DFT results

r2SCAN+rVV10 predicts that AgCuF6 (R-3, no. 148) has a maximum local spin moment of 1.088 μ_B. HISS predicts that a (001) film of MnAsSe (about 8 Å thick (on the ordered crystal's own axes)) has a maximum local spin moment of 3.960 μ_B. optB88-vdW predicts that orthorhombic perovskite KMnF3 (Pnma, no. 62) (remark: not the ground state) has a maximum local spin moment of 4.591 μ_B. Experimentally, it has an ordered moment of 4.8 μB (for Mn, 10 K, neutron powder diffraction). HSE06 predicts that ZnVO3 (001) (P-1, no. 2) (thickness t = 15.0 Å) has a maximum local spin moment of 0.802 μ_B. HSE06 gives TiVO4 (010) (P2_1/m, no. 11) (thickness t = 7.3 Å) a maximum local spin moment of 1.510 μ_B. vdW-DF-cx predicts that In2V2O7 (C2/m, no. 12) has a maximum local spin moment of 0.929 μ_B. LDA gives Re substituting for Mg in orthorhombic MgSiN2 (Pna21) (25% Re) (remark: doubtful: differences from other cells or methods may come from unequal k-meshes, smearings or other settings) a maximum local spin moment of 0.022 μ_B. optPBE-vdW gives MnAu3 (0001) (P6_3/mmc, no. 194) (thickness t = 9.4 Å) (remark: not the ground state) a maximum local spin moment of 4.036 μ_B. HSE06 gives a (101) slab of Fe8N (~8 Å thick, outermost Fe replaced by Mn) (remark: doubtful: the result may have an error that comes from the set-up or the analysis) a maximum local spin moment of 3.556 μ_B. PBEsol+D3(BJ) predicts that a neutral Al vacancy (site 5 of 8) in Al8PAs3Sb4 (Pm) (32-atom cell) has a maximum local spin moment of 0.248 μ_B. r2SCAN gives Li substituting for Cd in double perovskite Ba2CdWO6 (Fm-3m) (1 in 4) a maximum local spin moment of 0.048 μ_B. PBEsol gives Cr6Rh5Pt (001) (Immm, no. 71) (thickness t = 16.7 Å) (remark: doubtful: the cells may be in different spin or electronic states, so their differences needn't come from the stated change) a maximum local spin moment of 2.583 μ_B. HSE12s gives the (001) surface of CuTa2O6 (P-1) (5.9 Å film) (remark: not the ground state) a maximum local spin moment of 0.841 μ_B. r2SCAN+rVV10 predicts that Ru substituting for Ge in In2Ge2O7 (Fd-3m) (1 in 8) (remark: doubtful: differences from other cells or methods may come from unequal k-meshes, smearings or other settings) has a maximum local spin moment of 1.317 μ_B. r2SCAN+rVV10 predicts that K3CrH6 (Fm-3m, no. 225) has a maximum local spin moment of 2.328 μ_B. HSE06+D3(BJ) predicts that Bi substituting for W in WMo3Se7Te (P3m1) (1 in 4) has a maximum local spin moment of 0.243 μ_B.